{"compound": "Mo1 Pt2 S4 Se2", "space_group": "P-6m2, #187", "method": "GFN1-xTB (tight binding)", "remark": "doubtful: this method may have relaxed the cell to another structure than the given one", "atomic volume [Å^3/atom]": 17.2}
{"compound": "Au2 Cu1 Te4 Ti1", "space_group": "I-42m, #121", "method": "PET-MAD-S 1.6 (machine-learned potential)", "atomic volume [Å^3/atom]": 29.0}
{"compound": "As2 In4 N1 P1", "space_group": "P-4m2, #115", "method": "PET-MAD-S 1.6 (machine-learned potential)", "atomic volume [Å^3/atom]": 24.0}
{"compound": "Cu7 Pt5", "space_group": "Cm, #8", "method": "SevenNet-0 (machine-learned potential)", "atomic volume [Å^3/atom]": 13.5}
{"compound": "Ag2 Ba1 In1 Se4", "space_group": "I-42m, #121", "method": "r2SCAN meta-GGA", "atomic volume [Å^3/atom]": 27.4}
{"compound": "Al3 Co2 Fe2 Si1", "space_group": "P4/mmm, #123", "system": "P4/mmm ordered phase, 25% dissimilar pairs", "method": "PET-OMat-S (machine-learned potential)", "atomic volume [Å^3/atom]": 11.4}
{"compound": "Fe5 Ni3", "space_group": "I4/mmm, #139", "method": "DFT (PBEsol)", "atomic volume [Å^3/atom]": 11.1}
{"compound": "Cr1 Ru1 V4", "space_group": "P4/mmm, #123", "method": "MACE-MPA-0 (machine-learned potential)", "atomic volume [Å^3/atom]": 13.1}
{"compound": "Cr1 Ni5", "space_group": "P4/mmm, #123", "method": "DFT (PBEsol)", "atomic volume [Å^3/atom]": 10.4}
{"compound": "C1 Ge2 Si1", "space_group": "R3m, #160", "method": "OFR2", "atomic volume [Å^3/atom]": 16.1}
{"compound": "C12H10S2", "space_group": "P21/c, #14", "method": "HSE06+D3", "atomic volume [Å^3/atom]": 11.4}
{"compound": "Ni1 Pt9 Ta2", "space_group": "P4/mmm, #123", "method": "EAM (force field)", "atomic volume [Å^3/atom]": 15.2}
{"compound": "Co9 Fe1 Pt2", "space_group": "P3m1, #156", "system": "+3% (11-20) biaxial strain", "method": "MACE-MPA-0 (machine-learned potential)", "atomic volume [Å^3/atom]": 12.6}
{"compound": "AgCuS6", "space_group": "C2/m", "method": "r2SCAN+rVV10", "atomic volume [Å^3/atom]": 20.9}
{"compound": "C3H12InN", "space_group": "R3m, #160", "method": "rVV10", "remark": "doubtful", "atomic volume [Å^3/atom]": 10.3}
{"compound": "IrCo2NiAl4", "space_group": "R-3m", "method": "DFT-LDA", "atomic volume [Å^3/atom]": 11.7}
{"compound": "C4 Cr2 Mo1 Ta1", "space_group": "Pmm2, #25", "method": "DFT (PBEsol)", "atomic volume [Å^3/atom]": 9.4}
{"compound": "C3 La2 Mo2", "space_group": "C2/m, #12", "method": "SevenNet-l3i5 (machine-learned potential)", "atomic volume [Å^3/atom]": 17.3}
{"compound": "pentaerythritol (C5H12O4)", "system": "P = 8 GPa", "method": "r2SCAN+D3(BJ)", "atomic volume [Å^3/atom]": 6.0, "observed": "C5H12O4 (I-4) at ambient pressure: volume 7.49 Å³/atom (15 K, diffraction)"}
{"compound": "CaMgNiGa2", "space_group": "P4/mmm", "system": "at 3 GPa", "method": "OFR2", "atomic volume [Å^3/atom]": 18.7}
{"compound": "Cd3 Mg1 O4", "space_group": "Cmmm, #65", "system": "Cmmm atomic arrangement", "method": "HSE06 hybrid DFT", "atomic volume [Å^3/atom]": 12.2}
{"compound": "Ba1 Ge2 Rh2", "space_group": "I4/mmm, #139", "method": "DFT (PBEsol)", "atomic volume [Å^3/atom]": 20.4}
{"compound": "CoNiAgSb4", "space_group": "C2/m", "system": "-0.5% biaxial strain in the (010) plane", "method": "r2SCAN meta-GGA", "atomic volume [Å^3/atom]": 20.5}
{"compound": "Ge2 Si1 Sn1", "space_group": "Pmm2, #25", "method": "r2SCAN meta-GGA", "atomic volume [Å^3/atom]": 24.9}